Task: estimate the PET-MAD-S 1.6 (machine-learned potential) result for Zn6STe5 in P-4m2, no. 115.
Answer: volume 27 A^3/atom

Q: What does DFT-PBE give for CdAs2O6 in P-31m?
A: The one-third of the trace of the high-frequency dielectric tensor is 4.149, the long-wavelength index of refraction (isotropic average) is 2.037 and the refractive index difference n_e − n_o is -0.162.

Q: What does DFT-PBEsol give for Mg2GeO4 in Fd-3m, no. 227 (+1% (110) biaxial strain) (remark: without LO-TO splitting)?
A: The ω_max(Γ) is 731 cm-1.
In the lab, unstrained Mg2GeO4 (Fd-3m) shows a highest zone-centre phonon of 777 cm⁻¹ (powder, Raman).

Q: What does MACE-MPA-0+D3(BJ) (machine-learned potential) give for AgCuSe in Cmcm, no. 63?
A: The volume is 19 A^3/atom.
In the lab, AgCuSe (Pmmn) shows a volume of 17.57 Å³/atom (diffraction).

Task: estimate the DFT-PBE result for Mg18FeCo4Ni3 in Cm.
Answer: net magnetization 0.2 μB/atom

Q: What does PET-OMat-S (machine-learned potential) give for Sr2ZrVO6 in P4/mmm, no. 123?
A: The lowest optical phonon frequency at Γ (imaginary shown as negative) is -85.33 cm-1.

Task: estimate the MACE-MPA-0 (machine-learned potential) result for MnRuAs in P-62m, no. 189.
Answer: volume 15 A^3/atom
When it is measured, the volume is 14.76 Å³/atom (diffraction).

Task: estimate the CHGNet 0.3.0 (machine-learned potential) result for Si7C in P-43m (-1.5% biaxial strain in the (001) plane).
Answer: E_strained − E_unstrained 1.796 meV atom⁻¹ and mean biaxial stress (tension positive) -1.178 GPa

Task: estimate the DFT-PBE result for MgGeN2 in R-3m, no. 166 (uniaxial [0001] strain of +0.8%).
Answer: cell parameter a 2.990 Å, lattice constant c 15.15 Å, calculated density 5.306 g cm⁻³, ⟨d_NN⟩ 2.102 Å, shortest N–X distance (X in the first shell) 2.062 Å and d_max from N to its first coordination shell 2.221 Å
When unstrained MgGeN2 (Pna21) is measured, the density is 4.41 g/cm³ (X-ray density, X-ray powder diffraction).

Task: estimate the DFT-PBEsol result for ScMn6Sn6 in P6/mmm, no. 191.
Answer: computed bandgap energy 0.0 eV

Q: What does DFT-PBEsol give for KNbH3 in Pm-3m, no. 221 (-1% (111) biaxial strain)?
A: The E_strained − E_unstrained is 1.470 meV atom⁻¹ and the mean biaxial stress (tension positive) is -1.478 GPa.

Task: estimate the DFT-PBEsol result for Ti3VSi8 in C222, no. 21 (-2% (001) biaxial strain).
Answer: d_max from Ti to its first coordination shell 2.721 Å and strain perpendicular to the (001) plane 0.722 %